Calculated properties

According to r2SCAN+U, CrF3 (space group R-3c) has a shear modulus of 47 GPa and an E-modulus of 105 GPa.
At the HSE06+D3 level, C20H18O2N4 (space group P-1) shows an atomic volume of 10 A^3/atom.
According to r2SCAN+DMFT at 600 K with a fixed double counting, paramagnetic, TiVZn6 (space group Fm-3m) (double counting: fixed, bands: r2scan, kelvin: 600) has an energy gap from paramagnetic DMFT of 0.0 eV, a DFT+DMFT mass enhancement factor of 1.47, a linear specific-heat coefficient γ (DMFT, per f.u.) of 20.3 mJ/(mol K²), a maximum single-axis long-lived local moment of the paramagnetic phase from DMFT of 0.59 μB and a maximum instantaneous local moment along a single axis (DMFT) of 2.14 μB.
At the r2SCAN+rVV10 level, LaHfSbO6 (space group R-3m) shows an atomic volume of 14 A^3/atom.
According to r2SCAN+rVV10, Co3TiS5 (space group C2/m) has a ΔEf of -0.8 eV/atom.
At the HSE06 level, CoSc2VN4 (space group P-1) shows a computed energy band gap of 0.0 eV.
According to r2SCAN+U+rVV10, NiPd2F6 (space group Pbca) has a maximum atomic magnetic moment μ_max of 1.73 μB, a saturation magnetisation μ_0M_s of 0.00 T and an energy change from FM to the most stable non-FM ordering of -59 meV per magnetic atom.
At the r2SCANh level, Li6LaAs3 (space group R3m) shows a net magnetization of 0.0 μB per atom.
At the r2SCAN+rVV10 level, AlTaWO7 (space group P1) shows an atomic volume of 11 A^3/atom.
According to r²SCAN, the (411) surface of CdAs2 (space group I4122) has a surface energy σ of 0.6 J/m2.
At the HSE06 level, B5C2 (space group P21/c) shows a computed energy band gap of 4.1 eV.
At the r²SCAN level, LaYCrO6 (space group P1) shows a computed minimum vertical gap between the valence and conduction bands of 2.26 eV.
According to r²SCAN, Bi3ZrIr4O14 (space group R-3m) has a bulk modulus B0 of 218 GPa.
According to r²SCAN, AgFeS2 (space group I-42d) has a maximum atomic magnetic moment μ_max of 3.39 μB, a saturation magnetisation μ_0M_s of 0.00 T and an energy change from FM to the most stable non-FM ordering of -483.7 meV per magnetic atom.
At the r2SCAN+rVV10 level, MnFeTe2 (space group Pmma) shows an atomic volume of 23 A^3/atom.
According to r2SCAN+rVV10, a (10-11)-oriented surface of Cs3Eu2F9 (space group P-3m1) has a surface energy σ of 0.3 J/m2.
At the HSE06+D3 level, C2NF3 (space group P21/c) shows a ΔEf of -0.9 eV/atom.
According to r²SCAN, ScTi3Mn4 (space group Im-3m) has a ΔEf of 0.0 eV/atom.
At the r²SCAN level, a (11-23)-oriented surface of CoTcO3 (space group R3c) (remark: may be polar) shows a surface energy σ of 1.6 J/m2.
According to r²SCAN, La3Si3Sb (space group P2/m) has a mass per unit volume of 5.25 g/cm3, an E_compound − E_competing phases of 80 meV atom⁻¹, a cohesive energy per atom of 4.96 eV/atom and a Fermi-level density of states of 0.41 per eV per atom.
At the r²SCAN level, Li2MgCdHfO5 (space group Cm) shows a mass per unit volume of 6.49 g/cm3, an E_compound − E_competing phases of 56 meV atom⁻¹ and a cohesive energy per atom of 5.24 eV/atom.
Experiment gives DyMnSi (Pnma) an ordered moment of 9.1 μB (for Dy, 2 K, powder neutron diffraction). According to r²SCAN, DyMnSi (space group Cmcm) (remark: 4f moments left out) has a maximum atomic magnetic moment μ_max of 4.16 μB, a saturation magnetisation μ_0M_s of 0.00 T, a magnitude of the spin polarisation of the Fermi-level density of states of 0.00 % and an energy change from FM to the most stable non-FM ordering of -87.2 meV per magnetic atom.
At the SCAN level, Ba3Sc2Cr2Si2O5 (space group I4/mmm) (remark: the magnetic order is undecided) shows a maximum atomic magnetic moment μ_max of 3.02 μB, a saturation magnetisation μ_0M_s of 0.28 T, a magnitude of the spin polarisation of the Fermi-level density of states of 100 % and an energy change from FM to the most stable non-FM ordering of 0.0 meV per magnetic atom.
According to r2SCAN+rVV10, FeSnAs (space group P213) has a net magnetization of 0.0 μB per atom.